[DFT-HSE06] barium niobium oxide BaNb2O6 (Pmma, #51): calculated band gap = 3.24 eV [expt.: BaNb2O6 (C2221): band gap = 3.77 eV (powder, diffuse reflectance)]
[r²SCAN-L] magnesium copper zinc oxide MgCu2ZnO4 (Pmm2, #25), Pmm2 ordering, 100% unlike pairs: density of states within about 0.4 eV of the Fermi level = 0.300 states/eV per atom
[DFT-PBEsol] LiIn3As2S2 (P-4m2, #115): elastic constant C13 = 36.14 GPa, elastic constant C33 = 49.03 GPa, elastic constant C44 = 27.57 GPa, Poisson's ratio (Hill average) = 0.300, longitudinal speed of sound in a polycrystal = 3.982 km/s, transverse speed of sound in a polycrystal = 2.129 km/s
[MACE-MPA-0 (machine-learned potential)] MgPt4PdSb (P4/mmm), +0.75% biaxial strain in the (001) plane: volume = 17.3 Å³/atom
[DFT-HSE06] beryllium mercury zinc telluride Be3HgZn3Te7 (R3m, #160): volume = 26.9 Å³/atom
[revTPSS] ordered Si0.5Ge0.375Sn0.125 (Pmm2, #25), biaxial ε∥ = +4.5%, (010) plane: calculated band gap = 0.00 eV
[SevenNet-0 (machine-learned potential)] BaCaZrTiO6 (P4mm, #99): elastic constant C11 = 203.0 GPa, elastic constant C12 = 93.08 GPa, elastic constant C13 = 82.58 GPa, elastic constant C33 = 67.06 GPa, elastic constant C44 = -33.55 GPa
[DFT-r2SCAN] Bi2TeO6 (Aea2), +1.5% biaxial strain in the (001) plane, other dimensions held: mean distance to the nearest neighbour = 2.048 Å, shortest distance from O to its first shell of neighbours = 1.877 Å, longest distance from O to its first shell of neighbours = 2.455 Å
[LAK] MgVRh2 intermetallic (Fm-3m, #225): magnetic moment = 0.25 μB/atom
[r²SCAN+rVV10] TaCoPtAl5 intermetallic (Pmm2, #25): volume = 14.3 Å³/atom
[DFT-r2SCAN] YScIn2N4 (R3m), +3% biaxial strain in the (0001) plane: strain normal to the (0001) plane = -1.557 %
[DFT-PBEsol] titanium vanadium oxide TiV3O8 (Pm, #6): density of states within about 0.4 eV of the Fermi level = 0.360 states/eV per atom, spin polarisation near the Fermi level = 73.34 %, largest spin moment on one atom = 1.066 μB